Computed values

| Compound | Space group | System | observed | Functional | Remark | Result |
|---|---|---|---|---|---|---|
| ZrPtSSe3 | P3m1 | substitutional iodine impurity at the sulfur site, 1-in-4 replacement | - | LAK | doubtful | DOS near E_F (about ±0.4 eV) 0.217 states/eV per atom |
| Au | - | (111) slab, approximately 12 Å thick, with Ni on the outermost Au sites | - | GGA-PBEsol | - | DOS near E_F (about ±0.2 eV) 1.478 states/eV per atom; degree of spin polarisation around E_F -76.41 %; largest atomic spin magnetic moment 0.664 μB |
| NbN | P-3m1 | substitutional carbon impurity at the nitrogen site, 1-in-18 replacement | - | r²SCAN | - | unit-cell parameter a 2.934 Å; cell parameter along the c axis 5.841 Å; average bond length at the dopant site (6 nearest neighbors) 2.237 Å; volumetric strain based on volume per atom 0.454 % |
| InGaO3 | R3c | (11-20) surface plane, thickness t = 10.5 Å | bulk InGaO3 (β-Ga2O3 type, C2/m): band gap = 3.3 eV (approximate) | HSE06@PBE | - | computed minimum direct band gap 2.941 eV |
| BiSbS2I2 | Pmn21 | - | - | PBE+D3 | - | computed minimum direct band gap 1.601 eV |
| GaP | C2/m | neutral native gallium interstitial, -1% biaxial (11-20) strain, 36-atom supercell, Ga-rich conditions | - | GGA-PBE | doubtful: it includes the strain energy of another functional's geometry | defect formation energy 3.26 eV |
| CoAuSb4 | P2/m | (110) surface plane, thickness t = 9.5 Å | - | GGA-PBEsol | - | work function 4.54 eV |
| rhombohedral Ca3SiO5 | R3m | Na substituting for Ca (site 3 of 3), 1 in 9 | - | HSE06@PBE | - | computed widest gap in the density of states around E_F 3.079 eV; computed ε(lowest unoccupied) − ε(highest occupied) 2.097 eV; net magnetic moment of the simulation cell (spin only) 1 μB; largest atomic spin magnetic moment 0.299 μB |
| 3R-InSe | - | - | formation enthalpy = -118 kJ/mol (rhombohedral, 298 K) | SevenNet-l3i5 (machine-learned potential) | doubtful: it includes the strain energy of another functional's geometry | ΔH_f -0.51 eV/atom |
| SrPbZrTiO6 | I-4 | - | - | GGA-PBE | doubtful | directional harmonic mean hole mass ⟨1/m_h*⟩⁻¹ 1.291 m₀ |
| IrAl3 | Pm-3m | (111) surface plane, thickness t = 11.1 Å | - | revPBE | doubtful: the k-mesh, or the interpolation on it, may be too coarse | DOS near E_F (about ±0.2 eV) 0.352 states/eV per atom |
| ordered Sn0.5Si0.5O2 | I-4 | (100) surface plane, thickness t = 8.0 Å | - | r2SCAN+D3(BJ) | doubtful: it includes the strain energy of another functional's geometry | specific surface energy 0.45 J m⁻² |
| Mn3Sn | P63/mmc | (0001) surface plane, thickness t = 8.6 Å | - | GGA-PBE | - | work function 4.41 eV |
| olivine-type Mg2SnS4 | - | substitutional gold impurity at the magnesium site (site 1 of 2), 1-in-8 replacement | - | MACE-MPA-0 (machine-learned potential) | - | substitutional energy 3.69 eV |
| 4H-Ge | - | - | Ge (Fd-3m): volume = 22.63 Å³/atom (diffraction) | DFT-LDA | - | V/N 21.8 A^3/atom |
| WMoTe4 | Cm | sheet, 1 layer | - | rVV10 | - | ΔH_f 0.03 eV/atom |
| rock salt SnSe | - | (001) surface plane, thickness t = 9.1 Å | SnSe (orthorhombic (GeS-type, Pnma)): electron affinity = 4.03 eV ((100) face, photoemission plus optical absorption) | r²SCAN | - | E_vac − E_CBM 3.82 eV |
| K5AuP2 | P63/mmc | - | - | GGA-PBEsol | - | ΔH_f -0.38 eV/atom |
| rutile SnO2 | P42/mnm | - | formation enthalpy = -138.8 kcal/mol (rutile) | GGA-PBE | - | ΔH_f -1.64 eV/atom |
| Bi2Te3 | R-3m | 2D sheet, 2-layer | Bi2Te3 (R-3m): ionisation energy = 5.3 eV (photoemission threshold) | PBE+D3 | - | ionisation energy 4.88 eV |
| ordered MgS0.5Se0.5 | Cm | neutral magnesium vacancy (site 6 of 6), 36-atom supercell, elemental reference states | - | GGA-PBEsol | - | defect formation energy 5.01 eV |
| ordered CdSe0.25Te0.75 | Cm | - | - | bond-order (force field) | - | V/N 32.3 A^3/atom |
| TiO2 | - | (100) slab, approximately 9 Å thick | - | r²SCAN | - | ionisation energy 8.08 eV |
| PdNiSi2 | Pmn21 | (010) surface plane, thickness t = 10.9 Å | - | DFT-LDA | - | work function 4.84 eV |